| formula | symmetry | case | experimental value | method | remark | result |
|---|---|---|---|---|---|---|
| In2Se | - | slab cut parallel to the (001) plane, thickness ≈ 9 Å, Li substituted for the outermost In | - | HSE06 | - | density of states within about 0.2 eV of the Fermi level 0.083 states/eV per atom |
| Cd3SnSe4(1 0 0) surface | I-42m | thickness t = 15.6 Å | - | N12 | doubtful: it includes the strain energy of another functional's geometry | surface energy 0.50 J/m² |
| TaMoRh3Co3 | P-6m2 | neutral Rh-on-Co antisite, 24-atom cell | - | HSE06 | doubtful | net spin moment of the cell 13.79 μB |
| anti-PbCl2-type Cs2S | - | - | volume = 39.93 Å³/atom (diffraction) | HSE06 | - | volume 41.3 Å³ per atom |
| Ti12InSn3 | Pmmm | neutral missing Sn atom (v_Sn) (site 1 of 2), 32-atom simulation cell | - | OFR2 | - | density of states within about 0.4 eV of the Fermi level 1.547 states/eV per atom |
| ordered Sc2Cd0.5Zn0.5O4 | F-43m | - | - | r2SCAN | - | lattice constant a 8.868 Å |
| HfZr6N7 | C2/m | neutral N vacancy (site 3 of 4), 28-atom cell, from the pure elements | - | PBEsol | - | defect formation energy 3.40 eV |
| Ba4Ni | Fdd2 | neutral Ba interstitial (Ba_i), 30-atom simulation cell | - | r²SCAN+rVV10 | - | density of states within about 0.4 eV of the Fermi level 1.028 states/eV per atom |
| InAs(0 0 1) surface | P42/mnm | thickness t = 10.8 Å | InAs (F-43m): ionisation energy = 5.31 eV (photothreshold) | WC | - | ionization potential 4.82 eV |
| LiCl2 | P-1 | - | - | BLYP+D3 | - | calculated band gap 2.58 eV |
| Nb4AlB | P4/mcc | (101) surface, 7.7 Å film | - | HSE06 | doubtful: it includes the strain energy of another functional's geometry | surface energy 2.76 J/m² |
| Sr4Hf3TiO11 | Pm | - | - | r2SCAN | - | density of states within about 0.4 eV of the Fermi level 0.153 states/eV per atom; energy of mixing from Sr4Ti4O11 and Sr4Hf4O11 in the Pmm2 structure 7.210 meV/atom |
| ordered Sr0.5Ca0.5PdP | Pmm2 | - | - | r²SCAN+SOC | doubtful: the cell and its end members may not have kept one structure | energy of mixing from CaPdP and SrPdP in the Pmc21 structure 13.45 meV/atom |
| ZrRh3Ge2(10-10) surface | P63/mmc | thickness t = 3.7 Å | - | r²SCAN+SOC | doubtful: it includes the strain energy of another functional's geometry | surface energy 1.87 J/m² |
| Hf2TaS4Se2 | C2/m | - | - | rVV10 | - | volume 22.8 Å³ per atom |
| TaNbNi(1 1 0) surface | Fmmm | thickness t = 6.3 Å | - | HSE06 | - | density of states within about 0.2 eV of the Fermi level 0.811 states/eV per atom |